DFT results

[rev-vdW-DF2] WMoO6 (Pm), sheet, 1 layer: mean distance to the closest neighbouring atom = 1.787 Å, height difference Δz between the highest and lowest atoms = 6.371 Å, a = 3.724 Å, lattice constant b = 3.824 Å
[PBEsol] hafnium titanium oxide HfTiO₄ (I4̄m2): atomic volume = 12.6 Å^3/atom
[r²SCAN+D3(BJ)] 3R-WS₂ (R3m), two-dimensional crystal, 2 layers (remark: doubtful): IP = 5.50 eV [experiment: WS2 (R3m): ionisation energy = 5.74 eV (film, 1 layer)]
[PBE] In₃Ga₂P₄As (R3m), (112̄0) facet, 4.1 Å film: CBM depth below vacuum = 3.65 eV
[PBE] A15 W (remark: doubtful): DOS near EF (about ±0.2 eV) = 0.294 states/eV per atom
[MACE-MPA-0 (machine-learned potential)] HfZr2NbN4 (P-6m2): minimum optical phonon frequency ω_min at the Γ point (imaginary modes negative) = 103.2 cm⁻¹
[PBE] CdZnAl4O8 (F-43m), Ge substituting for Al, 12.5% Ge: a = 8.411 Å, average of the 6 shortest interatomic distances from the doping site = 2.086 Å, change in average atomic volume = 2.673 %
[PET-OMat-S (machine-learned potential)] Si₃CSn₂ (P3m1), neutral native Si interstitial, 24-atom cell, from the pure elements: ΔEf = 2.47 eV
[SevenNet-l3i5 (machine-learned potential)] gallium aluminum arsenide Ga₄Al₃As₇ (R3m), neutral As vacancy defect (site 6 of 7), 56-atom cell, from the pure elements: ΔEf = 3.60 eV
[PBE] NbBiCl (P3m1), sheet, 4 layers: calculated band gap = 0.00 eV
[LDA] AgFeAs (P4/nmm) (remark: doubtful): DOS near EF (about ±0.2 eV) = 0.421 states/eV per atom
[PBEsol] mercury cadmium selenide HgCdSe₂, (112̄0) slab, about 9 Å thick, with S for the outermost Se: calculated minimum direct band gap = 1.097 eV